Computed values

Within rev-vdW-DF2, a two-dimensional structure of GeBi2Te4 (R-3m, #166) (1 layer) is found to have a valence band maximum below the vacuum level of 5.37 eV.
Within MS2, a (11-20) slab of WZ aluminium arsenide (4.0 Å film) is found to have a valence band maximum below the vacuum level of 5.93 eV. When AlAs (F-43m) is measured, the ionisation energy is 6 eV.
SnTiSe2Te2 (Pm, #6) was studied in r²SCAN+D3(BJ), where its cell length a equals 6.405 angstrom, its b lattice parameter equals 3.752 angstrom, its lattice parameter c equals 6.878 angstrom, its calculated density equals 5.825 g/cc, its average nearest-neighbor distance ⟨dNN⟩ equals 2.662 angstrom and its β angle of the conventional unit cell equals 91.10 deg.
Within BLYP, a (1 0 0) slab of ScLi (P4/nmm, #129) (4.8 Å film) is found to have a workfunction of 1.86 eV.
NbTi2Hf2C2N3 (Imm2, #44) was studied in r²SCAN+rVV10, where its computed bandgap energy equals 0.00 eV.
Within PW91, Ta2WMoP4 (Amm2) is found to have a density of states N(E) averaged over approximately EF ± 0.4 eV of 0.345 states/eV per atom.
Within DFT (PBE), ordered SrHf0.5Ti0.5O3 (I4/m, #87) is found to have an E_f of -3.29 eV atom⁻¹.
Within DFT-LDA, Au3In (Pmmn) is found to have an average volume per atom of 17.6 Å^3/atom. As measured, it has a volume of 17.98 Å³/atom (diffraction).
Within vdW-DF2, bcc elemental chromium is found to have a density of states N(E) averaged over approximately EF ± 0.2 eV of 0.700 states/eV per atom and a mean carrier speed at the Fermi energy of 5.564 10⁵ m/s.
Within DFT (PBEsol), CdSc3C (Pm-3m, #221) is found to have a cell length a of 4.516 angstrom, a calculated density of 4.676 g/cc, an average nearest-neighbor distance ⟨dNN⟩ of 2.445 angstrom and an average distance between Cd and its 12 nearest neighbours of 3.193 angstrom.
Within rVV10, a sheet of Ge2SSe (Pmc21) (1 layer) is found to have a CBM depth below vacuum of 3.43 eV.
Within PW91, a neutral Li interstitial in InAlN2 (P3m1) (under +1.5% of biaxial strain in the (0001) plane (on the ordered crystal's own axes), 36-atom cell, from the pure elements) (remark: doubtful: it includes the strain energy of another functional's geometry) is found to have a formation energy E_f of 1.03 eV.
A neutral ruthenium-on-copper antisite defect (Ru(Cu)) in Al4CuRu (P4/mmm, #123) (24-atom cell, from the pure elements) was studied in PET-OMAD-S (machine-learned potential), where its formation energy E_f equals -1.62 eV.
Within HSE06 hybrid DFT, a (1 0 0) slab of ordered SnS0.5Se0.5 (Pmn21, #31) (8.2 Å film) is found to have a computed minimum vertical band gap of 1.586 eV.
α-magnesium dihydride (P42/mnm, #136) was studied in DFT (PBE), where its average volume per atom equals 10.2 Å^3/atom. In the lab, MgH2 (P42/mnm) shows a volume of 10.27 Å³/atom (diffraction).
Within r2SCAN meta-GGA, a (1 0 0) slab of hafnium(IV) oxide (HfO2) (P42/nmc, #137) (10.7 Å film) is found to have a computed bandgap energy of 4.31 eV. As measured, bulk HfO2 (monoclinic, P21/c) has a band gap of 5.54 eV (single crystal, optical measurement quoted from earlier work).
Within DFT-LDA, SrFI (P4/nmm) is found to have a computed minimum vertical band gap of 4.057 eV.
Within DFT (PBEsol), a (1 0 0) slab of TiHfCSi (Pmn21, #31) (9.1 Å film) is found to have a surface energy γ of 2.34 J/m².
Within r2SCAN meta-GGA, the (100) surface of TiNbO4 (Cmmm) (6.6 Å film) is found to have a workfunction of 4.65 eV.
Sulfur on the phosphorus site (S(P)) (next to 6 Nb) in ordered Ta0.25Nb0.75As0.25P0.75 (Pmm2, #25) (16.7% S) was studied in DFT (PBE) (remark: doubtful: the average over energy may be far from the value at the Fermi level itself, and can even change the other way), where its density of states N(E) averaged over approximately EF ± 0.4 eV equals 0.292 states/eV per atom.
Within DFT (PBEsol), a film, in (100) orientation, of nickel diantimonide (NiSb2) (about 10 Å thick) is found to have a density of states N(E) averaged over approximately EF ± 0.2 eV of 0.353 states/eV per atom.
Within GLLB-SC, zincblende aluminum monophosphide (F-43m, #216) is found to have a computed bandgap energy of 2.83 eV. In the lab, it shows a band gap of 2.45 eV (300 K, indirect absorption edge).
GeSSe (P3m1, #156) was studied in RPBE+D3, where its second-order elastic constant C44 equals 9.61 GPa and its Poisson's ratio (Voigt–Reuss–Hill average) equals 0.238.
YGe2SbTe5 (P3m1, #156) was studied in r2SCAN meta-GGA (remark: doubtful: it includes the strain energy of another functional's geometry), where its E_f equals -0.49 eV atom⁻¹.
A (1 1 0) slab of chalcopyrite silver gallium disulfide (I-42d, #122) (5.9 Å film) was studied in DFT (PBE), where its CBM depth below vacuum equals 4.23 eV.
Within DFT (PBE), a (10-10) slab of 2H-NbLiS2 (14.4 Å film) is found to have a CBM depth below vacuum of 4.50 eV.
ordered Cd0.5Hg0.5Se0.25Te0.75 (Cm, #8) was studied in Stillinger-Weber (force field), where its compression modulus equals 45 GPa.
Within PBE+D3(BJ), a sheet of Sn3S4Se2 (Cm) (1 layer) is found to have an E_f of -0.38 eV atom⁻¹.
C substituting for N in layered hexagonal AlN (P63/mmc) (1 in 24) was studied in DFT (PBEsol), where its ΔE_sub equals 4.63 eV.
Germanium on the aluminum site (Ge(Al)) in α-calcium pentafluoroaluminate (1 in 4) was studied in DFT (PBE), where its cell length a equals 8.920 angstrom, its b lattice parameter equals 6.461 angstrom, its lattice parameter c equals 7.591 angstrom, its average nearest-neighbor distance at the 6-coordinate dopant site equals 2.013 angstrom and its ΔV_atom/V_atom equals 3.746 %.
A film, in (11-20) orientation, of Al2GaSb3 (about 9 Å thick ({110} on the underlying cubic axes)) was studied in DFT (PBEsol), where its computed minimum vertical band gap equals 1.050 eV.
A (1 0 0) slab of hafnium germanate (HfGeO4) (Cmmm, #65) (9.8 Å film) was studied in PET-OMat-S (machine-learned potential), where its surface energy γ equals 0.91 J/m².